Computed values

formula & space group & case & method & remark & result & experiment \\
\hline
AlAsO4 & P3121 & - & PBEsol & - & electron band mass 0.50 m_0 & - \\
CdO2Zn & P3m1 & at 10 GPa & PBEsol & - & lowest optical-branch frequency at the BZ center (negative for an imaginary mode) 36.91 1/cm & - \\
alpha-tantalum metal & - & - & PBE & - & mean atomic volume 18.3 A^3/atom & volume 18.01 Å³/atom (diffraction) \\
Al3As2BP2 & Pmm2 & - & r2SCAN & - & mean atomic volume 19.4 A^3/atom & - \\
O5PbW & Pc & - & PET-MAD-S 1.6 (machine-learned potential) & - & modulus of rigidity (Hill average) 49.82 GPa; E_VRH 131.8 GPa & - \\
O4PbSn3 & - & free-standing 2D crystal & PBE+D3 & - & computed band-gap energy 2.52 eV & - \\
tetragonal perovskite barium titanium oxide & - & - & GW (G0W0 from PBE) & - & computed band-gap energy 3.35 eV & band gap 3.2 eV \\
CdBr2 (cadmium(II) bromide) & - & free-standing 2D crystal & HSE06 & - & IP 8.15 eV & - \\
BaF4Hg & R-3m & - & PBEsol & - & ρ 6.791 g/cm^3; mean distance to the closest neighbouring atom 2.446 Å; lattice parameter a 4.188 Å; ⟨d⟩ from the Hg site to its 8 NNs 2.469 Å & - \\
In2SSe & - & free-standing 2D crystal & LDA & doubtful & CBM depth below vacuum 4.50 eV & - \\
Ruddlesden-Popper Sr2TiO4 & I4/mmm & -1.5% biaxial strain in the (100) plane & PET-MAD-S 1.6+D3(BJ) (machine-learned potential) & - & strain-induced change in total energy 6.017 meV/atom; average of the two in-plane principal stresses (tension taken as positive) -4.890 GPa & - \\
GeRu2Si & P4/mmm & +2% biaxial strain parallel to (110) & r2SCAN & - & perpendicular strain ε⊥ along the (110) normal -2.051 % & - \\